Calculated properties

We ran HSE06+D3(BJ) on XeC₂O₄F₂ in C2/m and found that its V/N is 18.2 A^3/atom.
We ran BEEF-vdW on NbNi₄ in R-3m and found that its V/N is 12.7 A^3/atom.
When WMo₂Co in R-3m is calculated with DFT (PBEsol), the V/N is 14.4 A^3/atom.
We ran SG4 on TaWIrRh₅ in Amm2 and found that its V/N is 14.1 A^3/atom.
We ran DFT (PBEsol) on ZrAg₃ in P4/nmm and found that its V/N is 18.0 A^3/atom.
We ran DFT (r2SCAN) on Ge₇Si in P-4m2 ((001) plane strained biaxially by -1.6%) and found that its V/N is 22.0 A^3/atom.
We ran MACE-MPA-0 (machine-learned potential) on ZrNiGe in Pnma (under uniaxial strain of -1% in the [010] direction) and found that its V/N is 15.8 A^3/atom.
We ran PET-OMat-S (machine-learned potential) on stannite Cu2CdGeSe4 in I-42m (-1% biaxial strain in the (001) plane) and found that its V/N is 23.7 A^3/atom.
When WMoP₂Sb₂ in Cm is calculated with MACE-MPA-0 (machine-learned potential), the V/N is 17.8 A^3/atom.
We ran DFT (PBEsol) on CuNiAgIn in Pmm2 and found that its V/N is 14.5 A^3/atom.
When C6H8O5 (P2/c) at ambient pressure is measured, the volume is 8.54 Å³/atom (203 K, diffraction). When C6H8O5 in P2/c (at 4 GPa) is calculated with HSE06+D3, the V/N is 7.2 A^3/atom.
We ran CHGNet 0.3.0 (machine-learned potential) on TiNi₄Pt in F-43m (at p = 10 GPa) and found that its V/N is 11.7 A^3/atom.